First-principles data

Sr3Ni4Pt2Zn6 in I4/mmm / r2SCAN+rVV10 / cell volume per atom 18 Å3/atom
Mg2MnWO6 in P-1 / r2SCAN+U / max. atomic moment 4.12 μ_B / magnetic polarization J 0.00 T / min(E_non-FM) − E_FM -2 meV per magnetic atom
CoNi2Pt in P4/mmm / r2SCAN / ρ_calc 12.84 g cm⁻³ / cohesive energy (E_coh) 5.02 eV atom⁻¹ / Fermi-level density of states 0.904 per eV per atom
Ba2LuSbO6 in Fm-3m / r2SCANh / magnetic moment per atom 0.0 μB/atom
GaAl2CrO6 in Cmc21 / r2SCAN+U / max. atomic moment 2.40 μ_B / magnetic polarization J 0.00 T / min(E_non-FM) − E_FM -15 meV per magnetic atom
NpSi2 in I41/amd / r2SCAN / max. atomic moment 3.60 μ_B / magnetic polarization J 0.00 T / abs((N_↑ − N_↓)/(N_↑ + N_↓)) at E_F 0.0 % / min(E_non-FM) − E_FM -93 meV per magnetic atom
Be2GaAsTe2 in P3m1 / r2SCAN+rVV10 / ρ_calc 5.15 g cm⁻³ / E_hull (compound itself excluded from the hull) 12 meV per atom / cohesive energy (E_coh) 3.59 eV atom⁻¹
As in P-3m1 / r2SCAN+rVV10 / cell volume per atom 25 Å3/atom [lab value: As (R-3m): volume = 21.52 Å³/atom (299 K, diffraction)]
Sr14Al8Ge3 in R-3 / r2SCAN / ρ_calc 3.32 g cm⁻³ / E_hull (compound itself excluded from the hull) -10 meV per atom / cohesive energy (E_coh) 3.03 eV atom⁻¹
SrPtGe3 in I4mm / PBE / ρ_calc 7.85 g cm⁻³ / E_hull (compound itself excluded from the hull) -44 meV per atom / cohesive energy (E_coh) 4.29 eV atom⁻¹ / Fermi-level density of states 0.32 per eV per atom
LiCaFe4As4 in P4/mmm / r2SCAN / cell volume per atom 18 Å3/atom
YXeBr3 in I4132 / r2SCAN+rVV10 / calculated min. direct gap 4.10 eV
LiB2O3 in P-1 / HSE06 / calculated min. direct gap 4.31 eV
GdRh5H3 in P31m / r2SCAN / magnetic moment per atom 0.8 μB/atom
TiV4SiSb2 in I4/mcm / r2SCAN / max. atomic moment 1.42 μ_B / magnetic polarization J 0.00 T / abs((N_↑ − N_↓)/(N_↑ + N_↓)) at E_F 0.0 % / min(E_non-FM) − E_FM -41 meV per magnetic atom
β-RbSiH3 / G0W0@r2SCAN, before the exciton / calculated E_g (G0W0, no excitonic correction) 4.00 eV
Zr2ReRu5B in I4mm / r2SCAN / formation enthalpy -0.3 eV atom⁻¹
KMo2Cl4F3 in C2 / r2SCAN / cell volume per atom 21 Å3/atom
U3O8 in Ama2 / r2SCAN+U / ρ_calc 8.32 g cm⁻³ / E_hull (compound itself excluded from the hull) -11 meV per atom [lab value: U3O8 (orthorhombic, Amm2): density = 8.4 g/cm³]
ZnAlPSe in Pmn21 / a fit to the RPA's screening (on r2SCAN's bands) / range-separation parameter μ 1.22 Å⁻¹
Ba2Rh3PtP4 in C222 / r2SCAN / cell volume per atom 20 Å3/atom
BaP2N4 in P6322 / r2SCAN / shear modulus G 87 GPa / elastic modulus 221 GPa
LiCo2O3 in Immm / r2SCAN / formation enthalpy -1.4 eV atom⁻¹
CaMn2Sn2 in I4/mmm / r2SCAN / cell volume per atom 24 Å3/atom
LiLaTi2O6 in R32 / HSE06 / cell volume per atom 11 Å3/atom
Cs2TlMnCl6 in R-3m / r2SCAN+U / max. atomic moment 4.31 μ_B / magnetic polarization J 0.00 T / abs((N_↑ − N_↓)/(N_↑ + N_↓)) at E_F 0.0 % / min(E_non-FM) − E_FM -32 meV per magnetic atom
Ni5CdP3 in Cmcm / r2SCAN / calculated band-gap energy 0.0 eV
Tl4Cr8O25 in Cm / r2SCAN+U / calculated min. direct gap 0.88 eV
KAl(CO3)(OH)2 in Cmcm / HSE06 / formation enthalpy -1.9 eV atom⁻¹
CsAcPo2 in R3m / HSEsol / calculated min. direct gap 2.56 eV / ρ_calc 6.80 g cm⁻³
Ni4CuB4 in Immm / PBE / ρ_calc 7.31 g cm⁻³ / E_hull (compound itself excluded from the hull) 36 meV per atom / cohesive energy (E_coh) 5.47 eV atom⁻¹ / Fermi-level density of states 0.37 per eV per atom
CeNi2As2 in P4/nmm / r2SCAN / ρ_calc 8.17 g cm⁻³ / E_hull (compound itself excluded from the hull) -34 meV per atom / cohesive energy (E_coh) 4.71 eV atom⁻¹ / Fermi-level density of states 0.63 per eV per atom